First-principles data

With SevenNet-0 (machine-learned potential), we obtain for monoclinic MnCo₄Pt (space group P2/m) a volume of 11.7 Å³ per atom.
Calculations on trigonal Ni₂AuCuSn₄ (space group P-3m1) with AM05 yield a volume of 18.2 Å³ per atom.
Calculations on Y4GeBiSe2 (space group Imma) (-1% biaxial strain in the (001) plane) with PET-MAD-S 1.6 (machine-learned potential) yield a volume of 26.0 Å³ per atom.
With PBEsol, we obtain for monoclinic Pd₃IrGe₄ (space group C2/m) a volume of 16.1 Å³ per atom.
Calculations on orthorhombic NbPt₃ (space group Pmmn) (ε_biax = -0.5% in the (001) plane) with r2SCAN yield a volume of 15.6 Å³ per atom. Experiment gives unstrained NbPt3 (P21/m) a volume of 15.35 Å³/atom (diffraction).
With PET-MAD-S 1.6 (machine-learned potential), we obtain for SnZn5Se5Te (space group P3m1) a volume of 25.9 Å³ per atom.
With r2SCAN, we obtain for tetragonal InMnGe (space group P4/nmm) (remark: doubtful) a volume of 19.1 Å³ per atom.
Calculations on orthorhombic Co₉Cu₅ (space group Amm2) (ε_biax = +1.2% in the (001) plane) with MEAM (force field) yield a volume of 11.6 Å³ per atom.
With PBEsol, we obtain for monoclinic RuCu₂O₂F₄ (space group C2/m) a volume of 13.7 Å³ per atom.
With PBEsol, we obtain for tetragonal Fe₄IrAl₅ (space group P4/mmm) (ε_biax = +0.8% in the (001) plane) a volume of 12.0 Å³ per atom.
Calculations on CuAl2Se4 (space group R-3m) with r2SCAN+D3(BJ) yield a volume of 22.5 Å³ per atom.
With WC, we obtain for monoclinic Rb₃KHg₂Pb₂ (space group Pm) a volume of 39.0 Å³ per atom.
With PET-OMat-S (machine-learned potential), we obtain for rhombohedral Ti₂IrGa₃ (space group R-3m) a volume of 15.6 Å³ per atom.
With r2SCAN, we obtain for alpha-WB (space group I41/amd) (+3% uniaxial strain along [100]) a volume of 10.5 Å³ per atom. In experiments on unstrained WB (I41/amd), the volume is 10.27 Å³/atom (diffraction).
With r2SCAN+D3(BJ)-ATM, we obtain for monoclinic C₁₈Br₂F₁₀N₂S₂ (space group P2₁/c) a volume of 14.1 Å³ per atom. As measured, C18Br2F10N2S2 (P21/c) has a volume of 14.10 Å³/atom (110 K, diffraction).
Calculations on trigonal Mg₃Hg₃Se₄Te₂ (space group P3m1) (under an applied pressure of 1 GPa) with SG4 yield a volume of 28.9 Å³ per atom.